Simulation summary

formula	space group	case	functional	remark	result	experimental value
B2 NiGa	#221	-	DFT-r2SCAN	-	DOS within ~0.2 eV of E$_F$ 0.408 states/eV per atom; G$_{VRH}$ 50.40 GPa; E$_{VRH}$ 138.0 GPa; elastic stiffness c11 199.6 GPa; elastic stiffness c12 163.0 GPa; elastic stiffness c44 96.44 GPa	-
monoclinic BiSbTe$_3$	#10	+3% [010] uniaxial strain, lateral dimensions fixed	PBE+D3(BJ)	-	longitudinal stress in uniaxial tension (+) or compression (−) 2.024 GPa	-
RbNaH2O2	Pm	+3% biaxial strain in the (001) plane	DFT-PBE	without LO-TO splitting	top zone-centre optical mode 3734 cm^-1	-
orthorhombic InAlP$_2$	#31	-	HSE06@PBE	-	theoretical band gap 2.28 eV	Al0.5In0.5P (alloy, F-43m): smallest direct gap 2.69 eV (film, 5 K)
monoclinic In$_2$GaAl$_3$P$_6$	#8	uniaxial [010] strain of -1%	PET-OMat-S (machine-learned potential)	-	average volume per atom 22.5 Å³ per atom	-
orthorhombic Fe$_3$CoB$_2$	#42	under biaxial strain of +1.6% in the (010) plane	PET-OMat-S (machine-learned potential)	-	average volume per atom 9.1 Å³ per atom	-
hexagonal Li$_3$As	#194	-	GW (G₀W₀@PBEsol)	-	theoretical direct gap E$_g$,dir 2.561 eV	-
orthorhombic PbF$_2$	#19	in the SnF$_2$ lattice	HSE06@PBE	-	theoretical direct gap E$_g$,dir 5.568 eV	unstrained PbF2 (CaF2 type, Fm-3m): band gap 5.0 eV (approximate)